First-principles data

## Ta2NiS5 (#63)
r2SCAN results
volume: 20.9 Å³ per atom

## NaIn(TeO3)2 (Pbca)
r2SCAN results
volume: 15.1 Å³ per atom
observed: volume = 14.96 Å³/atom (298 K, diffraction)

## bixbyite In2O3
PET-MAD (a learned potential that was trained on r2SCAN), at its own relaxed structure and not DFT's results
volume: 13.1 Å³ per atom
observed: volume = 12.94 Å³/atom (diffraction)

## Ni2VGa (#225)
PET-OMat (a learned potential that was trained on PBE), at its own relaxed structure and not DFT's results
volume: 12.1 Å³ per atom
observed: volume = 12.23 Å³/atom (diffraction)

## Ca2Fe2O5 (#62)
PET-OMATPES (a learned potential that was trained on r2SCAN), at its own relaxed structure and not DFT's results
volume: 12.4 Å³ per atom
observed: volume = 12.46 Å³/atom (300 K, diffraction)

## β-Ga2O3 (C2/m)
PET-OMATPES (a learned potential that was trained on r2SCAN), at its own relaxed structure and not DFT's results
volume: 10.6 Å³ per atom
observed: volume = 10.44 Å³/atom (273 K, diffraction)

## GdB6 (Pm-3m)
r2SCAN0 results
volume: 9.8 Å³ per atom
observed: volume = 9.93 Å³/atom (diffraction)

## CrVO4-type InVO4
r2SCAN+rVV10 results
volume: 13.3 Å³ per atom
observed: volume = 13.53 Å³/atom (diffraction)

## Cs2TlAgBr6 (#225)
PBE results
volume: 36.1 Å³ per atom

## B1 TaC
optB86b-vdW results
volume: 11.1 Å³ per atom
observed: volume = 11.04 Å³/atom (diffraction)

## rock-salt SmTe (#225), 4f electrons in the valence
PBE results
volume: 34.3 Å³ per atom

## Tl2Hg3S4 (#15)
r2SCAN results
volume: 26.9 Å³ per atom
observed: volume = 25.07 Å³/atom (293 K, diffraction)

## Sr2CuO2Br2 (#139)
PBE0 results
volume: 21.3 Å³ per atom
observed: volume = 19.50 Å³/atom (diffraction)

## USi2 (#141)
LDA results
volume: 17.1 Å³ per atom
observed: volume = 18.14 Å³/atom (diffraction)

## cubic Laves phase SmRh2
LDA results
volume: 17.1 Å³ per atom
observed: volume = 17.86 Å³/atom (diffraction)

## orthorhombic PtSi
HSE06 results
volume: 14.9 Å³ per atom
observed: volume = 14.79 Å³/atom (diffraction)

## Gd2CuO4 (#139)
PBE results
volume: 13.1 Å³ per atom
observed: volume = 12.85 Å³/atom (diffraction)

## antifluorite Li2S
BEEF-vdW results
volume: 15.5 Å³ per atom
observed: volume = 15.62 Å³/atom (diffraction)

## La4FeSb2S10 (#57)
r2SCAN+rVV10 results
volume: 22.4 Å³ per atom
observed: volume = 22.43 Å³/atom (293 K, diffraction)

## B2 TiNi (#221)
vdW-DF-cx results
volume: 13.2 Å³ per atom
observed: TiNi (P21/m): volume = 13.70 Å³/atom (diffraction)

## CsTmCdTe3 (Cmcm)
BLYP results
volume: 42.0 Å³ per atom
observed: volume = 36.54 Å³/atom (293 K, diffraction)

## KY(TeO3)2 (Pnma)
rVV10 results
volume: 17.5 Å³ per atom
observed: volume = 17.39 Å³/atom (298 K, diffraction)

## La3Te4 (I-43d)
PBE results
volume: 32.5 Å³ per atom
observed: volume = 31.79 Å³/atom (diffraction)

## Ba3Sr2Ti5O15 (#12)
vdW-DF-cx results
volume: 12.3 Å³ per atom

## Eu2ZnGe2OS6 (P-421m)
vdW-DF3-opt2 results
volume: 22.1 Å³ per atom

## MnGeP2 chalcopyrite
PBE0 results
volume: 21.1 Å³ per atom

## Mg2Cu (#70)
vdW-DF2 results
volume: 18.9 Å³ per atom
observed: volume = 18.22 Å³/atom (diffraction)

## olivine-type Cd2GeO4 (#62)
r2SCAN0 results
volume: 13.5 Å³ per atom
observed: volume = 13.54 Å³/atom (diffraction)

## TbMnO3 (Pnma)
r2SCAN+D4 results
volume: 11.3 Å³ per atom
observed: volume = 11.43 Å³/atom (diffraction)

## tetragonal SrC2 (#139)
r2SCAN results
volume: 19.1 Å³ per atom
observed: volume = 19.09 Å³/atom (diffraction)

## TiS3 (#11)
LDA results
volume: 17.2 Å³ per atom
observed: volume = 18.12 Å³/atom (293 K, diffraction)

## CuAl2-type FeGe2
PBE0 results
volume: 14.8 Å³ per atom